{"formula": "Bi2Sb2Se3Te3", "sg": "R3m", "case": "+2% uniaxial strain along [11-20]", "xc": "PET-OMAD-S+D3(BJ) (machine-learned potential)", "cell volume per atom [Å3/atom]": 28.2}
{"formula": "La3ScO6", "sg": "P3m1, trigonal", "xc": "DFT (PBEsol)", "cell volume per atom [Å3/atom]": 14.7}
{"formula": "Ru2Co3Si10", "sg": "I4/mmm", "xc": "PET-OMat-S (machine-learned potential)", "cell volume per atom [Å3/atom]": 13.8}
{"formula": "Ni2SiO4", "sg": "Fd-3m", "xc": "rigid-ion Morse (force field)", "cell volume per atom [Å3/atom]": 9.5, "experiment": "volume 9.30 Å³/atom (296 K, diffraction)"}
{"formula": "delta-WN", "sg": "P-6m2, hexagonal", "case": "+1% biaxial strain parallel to (0001)", "xc": "DFT (PBE)", "cell volume per atom [Å3/atom]": 10.5, "experiment": "unstrained WN (P-6m2): volume 10.23 Å³/atom (diffraction)"}
{"formula": "wurtzite GaSb", "sg": "P63mc", "xc": "PBE+D3(BJ)", "cell volume per atom [Å3/atom]": 29.3}
{"formula": "CdHgSSe", "sg": "R3m, rhombohedral", "case": "ε_[0001] = +0.8%, uniaxial", "xc": "PET-OMAD-S (machine-learned potential)", "cell volume per atom [Å3/atom]": 26.8}
{"formula": "w-BN", "sg": "P63mc", "xc": "PET-OMat-S+D3(BJ) (machine-learned potential)", "cell volume per atom [Å3/atom]": 5.9, "experiment": "BN (F-43m): volume 5.91 Å³/atom (diffraction)"}